Calculated properties

GaTaC2 [R3m, no. 160] by r2SCAN+rVV10 → computed energy gap 0.72 eV
rock-salt CaSe [Fm-3m, no. 225], under uniaxial strain of -0.75% in the [110] direction by PBE → computed energy gap 2.06 eV; vs experimental value: unstrained CaSe (NaCl structure, Fm-3m): band gap 3.85 eV (2 K, indirect, X-Gamma)
HfSiO4 [Cmmm] by HSE06@PBE → computed energy gap 3.71 eV; vs experimental value: HfSiO4 (amorphous): band gap 6.0 eV
Ba2BiTaO6 [C2/m] by HSE06 → computed energy gap 3.51 eV; vs experimental value: Ba2BiTaO6 (R-3): band gap 3.2 eV (film, 40 nm, optical absorption)
Bi2Te3, sheet by PBEsol → computed energy gap 1.01 eV
cubic SrTiO3 [Pm-3m, no. 221], starting symmetry: Pmmm by GW (G0W0 from PBE) → computed energy gap 3.30 eV; vs experimental value: band gap 3.2 eV (298 K)
Sb2S3, sheet, +0.5% biaxial strain in its plane by PBEsol+D3 → computed energy gap 0.65 eV
CuPt-ordered InAlP2 [R3m] by revPBE+D3 → computed energy gap 1.47 eV; vs experimental value: Al0.5In0.5P (alloy, F-43m): smallest direct gap 2.61 eV (film, 6e+17 carriers per cm³, p-type cladding layer in laser structure, photoreflectance)
orthorhombic KNbO3 by GW (G0W0 from LDA) → computed energy gap 3.37 eV
Ti4CoIr3Sb4 [P-43m, no. 215] by GW (G0W0 from PBEsol) → computed energy gap 1.28 eV
GeGa2Te4 [R-3m, no. 166] by rSCAN → computed energy gap 0.00 eV
MoTe2, 2D sheet by HSE06@PBE → computed energy gap 1.68 eV
BiSbS3 [Pnma, no. 62] by HSE06@PBE → computed energy gap 1.63 eV
Rb2Pd3Se4 [Fddd], +0.5% uniaxial strain along [010] by PBEsol → computed energy gap 0.86 eV
Al3SbAs2 [P3m1, no. 156], under +6.75% shear between [11-20] and [1-100] by GW (G0W0 from LDA) → computed energy gap 0.58 eV
In3GaSbAs3 [Pmm2, no. 25] by r2SCAN → computed energy gap 0.00 eV